Calculated properties

r²SCAN+rVV10 gives a neutral Te vacancy in BiSc₄Te₃ [I4/mmm] a change in net spin moment caused by a single vacancy of 0.00 μ_B.
When Cu2HgGeTe4 (I-42m) is measured, the density is 6.783 g/cm³ (stannite, 300 K, X-ray). r²SCAN+rVV10 gives stannite Cu₂HgGeTe₄ a density of 6.70 g/cc, a signed distance to the hull of all other phases (positive above) of 1 meV atom⁻¹ and an atomisation energy per atom of 2.99 eV per atom.
DFT-r2SCAN predicts that Ta2VB4 [Immm] (remark: the magnetic order is undecided) has a magnetic moment per atom of 0.01 μ_B/atom.
r²SCAN+rVV10 predicts that CaIn2I8 [C2/m] has a hydrogenic donor ionization energy ED of 218.75 meV, an effective donor Bohr radius aD of 6.2 angstrom and a total (electronic + ionic) dielectric constant ε0 for screening of a point charge of 5.4.
When YTaO4 (C2/c) is measured, the highest zone-centre phonon is 825 cm⁻¹ (powder, Raman at room temperature). DFT-r2SCAN gives M-type yttrium tantalate (remark: without LO-TO splitting) a highest optical phonon frequency at Γ of 815 cm^-1.
r²SCAN+rVV10 gives Ti₂SiC MAX phase a magnetic moment per atom of 0.00 μ_B/atom.
G₀W₀@r²SCAN (with r²SCAN's spin-orbit coupling added) predicts that ordered CdSiAs₁.₅P₀.₅ [C2] has a computed minimum direct band gap (G0W0+SOC) of 1.86 eV and a computed direct QP gap minus fundamental QP gap (G_0W_0, SOC included) of 0.00 eV.
the study of a defect (r²SCAN, along one configuration coordinate) predicts that Mo on Nb's site in Li4TaNb3O12 [R3] has a FWHM of the defect emission band at 300 K of 0.72 eV and a HR factor of the defect of 13.1.